Computed values

Formula, Space group, Case, measured, Theory, Remark, Formation energy [eV atom⁻¹]
trigonal Tl2PdSi2, P-3m1, -, -, PET-OMAD-S (machine-learned potential), -, 0.15
orthorhombic zirconium disulfide, Pca2_1, -, "ZrS2 (α, P-3m1): formation enthalpy = -577.39 kJ/mol (298 K)", DFT-LDA, doubtful: it includes the strain energy of another functional's geometry, -1.65
monoclinic Zn2CdO3, Cm, -, -, vdW-DF-C09, -, -1.46
cubic SnNiC, F-43m, -, -, GGA-PBEsol, -, 1.21
orthorhombic Sn4FeEr, Pmma, -, -, GGA-PBE, -, -0.07
tetragonal SnGeS4, P-42_1m, -, -, GGA-PBEsol, -, -0.16
orthorhombic AgAuTa2, Pmmm, -, -, MACE-MPA-0 (machine-learned potential), -, 0.16
hexagonal Ru5HfN6, P-6m2, -, -, WC, doubtful: it includes the strain energy of another functional's geometry, 0.36
rhombohedral AlGa4InN6, R3, -, -, r2SCAN+D4, -, -0.76
triclinic Nb4As3P, P1, "50% unlike-species pairs, P1 ordering", -, vdW-DF-cx, doubtful: it includes the strain energy of another functional's geometry, -0.79
Sn2Pt2S7Se, Cm, -, -, revPBE, doubtful: it includes the strain energy of another functional's geometry, -0.32
orthorhombic Ti2LaKO6, Pmm2, -, -, GGA-PBEsol, doubtful: it includes the strain energy of another functional's geometry, -3.13
211 MAX phase vanadium aluminum carbide, -, -, "formation enthalpy = -188 kJ/mol, or -0.488 eV per atom (give or take 0.037, at 298 K, from a reaction's equilibrium temperature)", WC, doubtful: it includes the strain energy of another functional's geometry, -0.55
rhombohedral bismuth monotelluride, R-3m, -, "BiTe (P-3m1): formation enthalpy = -0.1762 eV/atom (298 K, EMF of concentration cells)", PBE+D3(BJ), -, -0.10
HfSi7C8, P3m1, -, -, AM05, doubtful: it includes the strain energy of another functional's geometry, -0.17
Sn3S2Se, P-3m1, -, -, GGA-PBEsol, -, -0.45
monoclinic SnGeBi4Se8, C2/m, -, -, rVV10, -, -0.38
hexagonal TiZrGe2, P-6m2, -, -, GGA-PBE, -, -0.61
orthorhombic GaIn3Se4, Cmmm, -, -, GGA-PBE, doubtful: it includes the strain energy of another functional's geometry, -0.40
WTi2VO8, C2/m, -, -, GGA-PBE, -, -2.55
orthorhombic Cr2OSeBr2, Pmm2, -, -, rev-vdW-DF2, -, -0.88
orthorhombic SnSiO4, Cmmm, -, -, revTPSS, doubtful: it includes the strain energy of another functional's geometry, -2.08
trigonal Ta2SnBa3O9, P-3m1, -, -, DFT-LDA, doubtful: it includes the strain energy of another functional's geometry, -3.04
orthorhombic NiPtGe, Pmn2_1, -, -, GGA-PBEsol, -, -0.33